{"formula": "CuAuO4Se", "sg": "P2_1/c", "xc": "r2SCAN+rVV10", "density [g/cm³]": 7.05, "energy above competing phases [meV/atom]": 44, "cohesive energy [eV/atom]": 3.74}
{"formula": "Ba2YNbO6 (BYNO)", "sg": "Fm-3m", "xc": "DD-r2SCANH with spin-orbit coupling", "excess of the least direct gap over the band gap by DD-r2SCANH [eV]": 0.00}
{"formula": "Mg3ZrO5", "sg": "Pca21", "xc": "DFT-r2SCAN", "calculated least direct gap [eV]": 4.16}
{"formula": "TcMoP2", "sg": "Pmn2_1", "xc": "DFT-r2SCAN", "bulk modulus [GPa]": 213}
{"formula": "NbLa2O4", "sg": "I4/m", "xc": "DFT-r2SCAN", "volume [Å³/atom]": 16.9}
{"formula": "Co5AsO8", "sg": "R-3m", "xc": "r2SCAN+U", "largest atomic moment [μB]": 2.50, "magnetisation [T]": 0.16, "size of the spin polarisation at Fermi level [%]": 100, "lead of parallel spins over the best other order [meV per magnetic atom]": -48}
{"formula": "AlF3 (aluminium fluoride)", "sg": "P4_2/m", "measured": "AlF3 (R-3c): band gap = 11.0 eV (approximate value)", "xc": "DFT-HSE06", "calculated least direct gap [eV]": 9.39}
{"formula": "Ta2FeTe6", "sg": "C2/m", "xc": "r2SCAN+rVV10", "volume [Å³/atom]": 27.1}
{"formula": "ZnSi2O5", "sg": "Cccm", "xc": "DFT-r2SCAN", "density [g/cm³]": 2.89, "energy above competing phases [meV/atom]": 36, "cohesive energy [eV/atom]": 5.78}
{"formula": "lithiated spinel LCO", "measured": "LiCoO2 (R-3m): shear modulus = 80 GPa (pulse-echo ultrasound), Young's modulus = 198 GPa (pulse-echo ultrasound)", "xc": "r2SCAN+U", "shear modulus [GPa]": 114, "Young's modulus [GPa]": 281}
{"formula": "SnRuSi2As5", "sg": "Pbca", "xc": "r2SCAN+rVV10", "density [g/cm³]": 5.71, "energy above competing phases [meV/atom]": 90, "cohesive energy [eV/atom]": 4.04}
{"formula": "Al6Fe4MnCd4S20", "sg": "R-3m", "xc": "DFT-HSE06", "calculated least direct gap [eV]": 1.09}